Computed values

[vdW-DF-cx] Li2In2SiS6 (space group Cc): mean atomic volume = 21.7 Å3/atom [experiment: volume = 21.87 Å³/atom (296 K, diffraction)]